Calculated properties

PET-OMat-S (machine-learned potential) gives monoclinic W2MoSi4Ge2 in C2, #5 (remark: without LO-TO splitting) a highest zone-center phonon of 397 cm-1.

PBEsol gives the (100) orthorhombic Ga2BAsSb2 surface in Imm2, #44 (film 7.9 angstroms in thickness) a surface energy of 0.48 J/m2.

PBEsol gives the (11-20) trigonal Cu2AsBr surface in P3m1, #156 (film 7.1 angstroms in thickness) a surface energy of 0.01 J/m2.

PBEsol gives tetragonal BaNiS2 in P4/nmm, #129 a volume of 20.6 Å³/atom. When BaNiS2 (P4/nmm) is measured, the volume is 21.82 Å³/atom (diffraction).